Computed values

1. HgO in P3221: rev-vdW-DF2 (remark: doubtful) mean lattice thermal conductivity at 300 K 1.422 W/(m K), lattice thermal conductivity along the c axis at 300 K 1.844 W/(m K), mean lattice thermal conductivity at 300 K with a single isotope of each element 1.426 W/(m K)
2. cubic boron arsenide in F-43m: r²SCAN mean lattice thermal conductivity at 300 K 1406 W/(m K), mean lattice thermal conductivity at 300 K with a single isotope of each element 1651 W/(m K) [observed: thermal conductivity 11.4 W/(cm K) (zincblende)]
3. tetragonal ordered Ge0.25Si0.75 in P-4m2: r²SCAN (remark: doubtful: two programs disagree under PBEsol) mean lattice thermal conductivity at 300 K 87.52 W/(m K), lattice thermal conductivity along the c axis at 300 K 76.38 W/(m K), mean lattice thermal conductivity at 300 K with a single isotope of each element 98.14 W/(m K) [observed: Ge0.25Si0.75 (alloy, amorphous): thermal conductivity 0.76 W/(m K) (298 K, sputtered film, out-of-plane), thermal conductivity 0.76 W/(m K) (film, differential 3-omega)]
4. calcite (calcium carbonate), biaxially strained by +2.25% in the (10-10) plane: PET-MAD-S 1.6 (machine-learned potential) mean lattice thermal conductivity at 300 K 3.414 W/(m K), lattice thermal conductivity across the c axis at 300 K 3.346 W/(m K), lattice thermal conductivity along the c axis at 300 K 3.551 W/(m K), mean lattice thermal conductivity at 300 K with a single isotope of each element 3.437 W/(m K) [observed: unstrained CaCO3 (R-3c): thermal conductivity 4.64 W/(m K) (in the basal plane, 273 K); unstrained CaCO3 (calcite, R-3c): thermal conductivity 3.6 W/(m K) (298 K, average of literature measurements, mostly 20-35 C), thermal conductivity 5.5 W/(m K) (along c, 273 K)]
5. orthorhombic thallium oxychloride in Pmmn: PET-OMat-S+D3(BJ) (machine-learned potential) mean lattice thermal conductivity at 300 K 3.530 W/(m K), mean lattice thermal conductivity at 300 K with a single isotope of each element 3.549 W/(m K)
6. spinel ZnGa2O4 in Fd-3m, at 6 GPa: r²SCAN mean lattice thermal conductivity at 300 K 32.36 W/(m K), mean lattice thermal conductivity at 300 K with a single isotope of each element 33.00 W/(m K) [observed: ZnGa2O4 (spinel, Fd-3m) at ambient pressure: thermal conductivity 22.13 W/(m K) (single crystal, 298 K)]
7. zinc-blende boron nitride: r²SCAN mean lattice thermal conductivity at 300 K 847.3 W/(m K), mean lattice thermal conductivity at 300 K with a single isotope of each element 1892 W/(m K) [observed: thermal conductivity 7.4 W/(cm K) (zincblende)]
8. wurtzite ZnO in P63mc: PBEsol mean lattice thermal conductivity at 300 K 47.98 W/(m K), lattice thermal conductivity across the c axis at 300 K 46.34 W/(m K), lattice thermal conductivity along the c axis at 300 K 51.23 W/(m K), mean lattice thermal conductivity at 300 K with a single isotope of each element 53.07 W/(m K) [observed: thermal conductivity 54 W/(m K) (300 K, handbook value), thermal conductivity 60 W/(m K) (wurtzite, in the basal plane), thermal conductivity 54 W/(m K) (single crystal, along c, 300 K)]